Crystal & Symmetry & System & Method & Mean atomic volume [Å3/atom] & experiment \\
\hline
B6O & R-3m & -3% uniaxial strain along [0001] & MACE-MPA-0 (machine-learned potential) & 7.1 & unstrained B6O (R-3m): volume = 7.37 Å³/atom (diffraction) \\
NiSi & Pmmn & uniaxial strain ε = -3% along [001] & r2SCAN & 11.2 & unstrained NiSi (Pnma): volume = 12.09 Å³/atom (diffraction) \\